Na2CaPbCl6 (space group R3) / DD-r²SCANH / computed Eg 6.96 eV
TaWGeSi3 (space group P4mm), +0.8% biaxial strain in the (100) plane / DFT (PBEsol) (remark: without LO-TO splitting) / highest-frequency Γ mode without LO–TO splitting 376 cm⁻¹
Ba3SrNb2O9 (space group P-3m1), -1.5% biaxial strain in the (10-10) plane / hybrid DFT (HSE06) / unit-cell parameter c 7.576 Å / crystal density 5.990 g/cm^3 / average nearest-neighbor distance ⟨dNN⟩ 2.153 Å / d_min(O–first shell) 1.875 Å / largest O–ligand distance in the first coordination shell 2.147 Å / perpendicular strain ε⊥ along the (10-10) normal 1.051 %
La3Zn2Ga (space group P4/mmm), +1.5% biaxial strain in the (100) plane, other dimensions held / DFT (r2SCAN) / lowest Γ-point phonon frequency excluding acoustic modes (imaginary reported as negative) 55.64 cm⁻¹
NbGaF6 (space group P312), -0.8% biaxial strain in the (0001) plane / SevenNet-0 (machine-learned potential) (remark: doubtful: it relaxed to a cell whose proportions differ from the given one's by over 8%) / strain energy per atom -0.008 meV atom⁻¹ / average in-plane stress (tensile positive) 0.001 GPa
YP5 (space group P21/m), +1.6% uniaxial strain along [010] / DFT (r2SCAN) / strain energy per atom 2.557 meV atom⁻¹ / stress along the uniaxial loading direction (positive for tension) 2.501 GPa
Ba2AgAuO4 (space group C2/m) / PET-OMAD-S (machine-learned potential) (remark: without LO-TO splitting) / highest-frequency Γ mode without LO–TO splitting 551 cm⁻¹
W2Cu3Zn (space group P4/mmm), on the lattice of W2Ir3Zn / DFT (r2SCAN) / average nearest-neighbor distance ⟨dNN⟩ 2.693 Å / avg. NN distance at the Cu site (12 neighbors) 2.739 Å
Pb2SnGeP4 (space group I-4) / SCAN0 / computed Eg 0.90 eV
Ti2WCu (space group P4/mmm) / SCAN / ΔEf -0.10 eV per atom
Ga4NP2As (space group I-42m), +1.8% shear strain between [110] and [001] / hybrid DFT (HSE06) / average nearest-neighbor distance ⟨dNN⟩ 2.140 Å / d_min(N–first shell) 1.992 Å / largest N–ligand distance in the first coordination shell 2.005 Å
SrMgAg2In2 (space group C2/m) / DFT (r2SCAN) / lattice parameter a 8.204 Å / b-axis length 4.763 Å / unit-cell parameter c 7.646 Å / crystal density 6.194 g/cm^3 / average nearest-neighbor distance ⟨dNN⟩ 2.931 Å / average distance from In to its 10 nearest neighbors 3.133 Å
CaTiZnGa (space group F-43m), on the lattice of CaScZnGa / hybrid DFT (HSE06) / magnetization M 0.43 μB/atom
Bi4O7 (space group P-1), +1.5% biaxial strain in the (100) plane / DD-r²SCANH / computed Eg 2.61 eV [experiment: unstrained Bi4O7 (P-1): band gap = 1.89 eV (optical gap quoted from earlier work)]
ordered Zr0.5Ti1.5C (space group Pm) / hybrid DFT (HSE06) / computed Eg 0.00 eV
Y2Sc2AlN5 (space group R3m), -1% uniaxial strain along [1-100] / PET-OMAD-S+D3(BJ) (machine-learned potential) (remark: without LO-TO splitting) / highest-frequency Γ mode without LO–TO splitting 669 cm⁻¹